Calculated properties

macedonite (PTO), biaxially strained by +2% in the (001) plane | PBEsol | volume 12.6 Å³/atom; vs experiment: unstrained PbTiO3 (P4mm): volume 12.67 Å³/atom (158 K, diffraction)
Ca₃AsSb (Pmm2, orthorhombic), biaxially strained by -1% in the (001) plane | LAK | volume 36.6 Å³/atom
Fe₃SeTe₂ (P4mm, tetragonal), uniaxially strained by +3% along [100] | PBE+D3(BJ) | volume 19.4 Å³/atom
3R graphite (carbon), R3̄m starting geometry (form 1) | rVV10 | elastic constant C44 4.03 GPa | Poisson's ratio (Hill average) 0.209; vs experiment: C (cubic, Fd-3m): Poisson's ratio 0.0704 (298 K)
GaY3N4 (P3m1) | PBEsol (remark: doubtful) | mean electronic relative permittivity 7.224 | long-wavelength refractive index (mean over directions) 2.688
Sn₃Ge₂C₉ (R3m, rhombohedral), under 0.5 GPa pressure | vdW-DF2 | density of states within about 0.4 eV of the Fermi level 0.122 states/eV per atom
ordered In₀.₅Ga₀.₅S, two-dimensional structure | WC (remark: doubtful) | hole mass (harmonic mean over directions) 3.659 m_e
GaIn₃Se₃S, two-dimensional structure | PBE | calculated band gap 1.52 eV